DFT results

We ran Stillinger-Weber (force field) on zinc-blende ZnS and found that its cell volume per atom is 20 A^3/atom. When it is measured, the volume is 20.51 Å³/atom (diffraction).
We ran r²SCAN+SOC on TiTaWAl5 (#123) and found that its cell volume per atom is 16 A^3/atom.
We ran DFT (PBEsol) on antifluorite Na2Se (#225) ((110)-plane biaxial strain: -2%) and found that its cell volume per atom is 25 A^3/atom. As measured, unstrained Na2Se (Fm-3m) has a volume of 26.31 Å³/atom (diffraction).
We ran vdW-DF-C09 on calcite CaCO3 and found that its cell volume per atom is 12 A^3/atom. Measurements on CaCO3 (R-3c) find a volume of 12.26 Å³/atom (diffraction).
When zircon-type YAsO4 (I41/amd) is calculated with PET-OMAD-S (machine-learned potential), the cell volume per atom is 13 A^3/atom. Experimentally, it has a volume of 12.40 Å³/atom (diffraction).
When MgGeN2 (#160) ((0001)-plane biaxial strain: +1.2%) is calculated with DFT (PBE), the cell volume per atom is 13 A^3/atom.
We ran DFT (PBE) on L12 Ni3Ge and found that its cell volume per atom is 11 A^3/atom.
We ran Tersoff (force field) on SiC (P3m1) (at 2.5 GPa) and found that its cell volume per atom is 10 A^3/atom. Experimentally, SiC (24-layer polytype, R3m) at ambient pressure has a volume of 10.37 Å³/atom (diffraction).
When wurtzite ZnO (#186) is calculated with DFT (LDA), the cell volume per atom is 11 A^3/atom. As measured, ZnO (P63mc) has a volume of 11.90 Å³/atom (293 K, diffraction).
When cubic CeO2 ((001)-plane biaxial strain: -0.75%) is calculated with WC, the cell volume per atom is 13 A^3/atom. Measurements on unstrained CeO2 (Fm-3m) find a volume of 13.20 Å³/atom (diffraction).
We ran DFT (PBEsol) on TlBiTe2 (#166) and found that its cell volume per atom is 34 A^3/atom.
When CsCl-type CsBr (Pm-3m) is calculated with DFT (r2SCAN), the cell volume per atom is 40 A^3/atom.